| formula | symmetry | system | functional | remark | result | experiment |
|---|---|---|---|---|---|---|
| antifluorite Li2Se | Fm-3m | - | GW (G0W0@PBEsol) | - | calculated smallest direct gap 4.958 eV | - |
| cubic Cs2 Ge1 H6 | Fm-3m, cubic | - | SCAN | doubtful: it includes the strain energy of another functional's geometry | formation energy -0.13 eV/atom | - |
| HfZrGeSi | P4/mmm | - | MACE-MPA-0 (machine-learned potential) | - | shear modulus (Hill average) 58.77 GPa; Young's modulus (Hill average) 149.4 GPa; elastic constant C11 185.5 GPa; elastic constant C12 121.9 GPa; elastic constant C13 22.90 GPa; elastic constant C33 272.2 GPa | - |
| rhombohedral F1 Lu1 O1 | R-3m, rhombohedral | - | PBEsol | - | bulk modulus 155 GPa | - |
| tetragonal Al2 Cu1 Ir1 | P4/mmm, tetragonal | - | r2SCAN | - | density of states within about 0.2 eV of the Fermi level 0.343 states/eV per atom; mean Fermi velocity 7.290 10⁵ m/s; Drude plasma energy (mean over directions) 6.387 eV; Drude plasma energy (in the basal plane) 6.936 eV; Drude plasma energy (along c) 5.114 eV; resistivity times mean free path, ρλ (mean over directions) 9.910 10⁻¹⁶ Ω m² | - |
| trigonal Al1 Ba1 Ge1 H1 | P3m1, trigonal | -1% biaxial strain parallel to (0001) | PBE | - | electron effective mass 0.26 m_e | - |
| zincblende HgTe | - | under 4 GPa pressure | PBEsol+D3(BJ) | - | volume 31.0 Å³/atom | HgTe (F-43m) at ambient pressure: volume 33.50 Å³/atom (diffraction) |
| hexagonal ZnS | - | -1% uniaxial deformation along [0001] | PET-OMat-S (machine-learned potential) | - | lowest optical phonon at the zone centre (negative if imaginary) 75.34 cm⁻¹ | - |
| AlB2-type MgB2 | P6/mmm, hexagonal | - | PBEsol | doubtful | resistivity from phonons at 300 K (in the basal plane) 6.007 μΩ cm; resistivity from phonons at 300 K (along c) 5.663 μΩ cm; electron-phonon coupling constant λ 0.599 | resistivity 8 μΩ cm (AlB2 type, 273 K), resistivity 14.4 μΩ cm (polycrystal, 300 K, fully dense, minor MgO, four-probe), electron–phonon coupling constant 0.9 (by McMillan's formula, from measured Tc and average phonon energy, mu* = 0.1 assumed) |
| vacancy-ordered double perovskite Rb2SnCl6 | - | under 1 GPa pressure | GW (G0W0@PBE) | - | calculated smallest direct gap 4.912 eV | Rb2SnCl6 (Fm-3m) at ambient pressure: optical gap 4.42 eV (powder, diffuse reflectance) |
| hexagonal Ge1 Sc2 | P6_3/mmc, hexagonal | - | r2SCAN | without LO-TO splitting | highest zone-center phonon 271 cm-1 | - |
| tetragonal Mg1 Pb2 S2 Se1 | I4/mmm, tetragonal | - | PET-OMAD-S (machine-learned potential) | without LO-TO splitting | highest zone-center phonon 264 cm-1 | - |